Q: What does PW91 give for Ag2PdSn (Pmm2)?
A: The mean atomic volume is 18.4 Å3/atom.

Task: estimate the PBE result for MnZn4S5 (P3m1) (ordered, space group P3m1, 10% unlike pairs).
Answer: mean atomic volume 20.6 Å3/atom

In experiments on K2TeOF4 (Cmcm), the volume is 17.95 Å³/atom (diffraction).
Q: What does CHGNet 0.3.0 (machine-learned potential) give for K2TeOF4 (Cmcm)?
A: The mean atomic volume is 18.9 Å3/atom.

Task: estimate the PBEsol result for CaPbP (P-6m2).
Answer: mean atomic volume 26.3 Å3/atom

Task: estimate the r2SCAN result for ordered Mg0.25Zn0.75O (P3m1).
Answer: mean atomic volume 11.8 Å3/atom

Task: estimate the vdW-DF result for SnWS3Se (P3m1).
Answer: mean atomic volume 23.6 Å3/atom

Task: estimate the MACE-MPA-0 (machine-learned potential) result for PdNi7Ge4Si4 (Pm).
Answer: mean atomic volume 13.2 Å3/atom

Task: estimate the rVV10 result for ordered HgS0.5Se0.5 (P4/mmm).
Answer: mean atomic volume 23.8 Å3/atom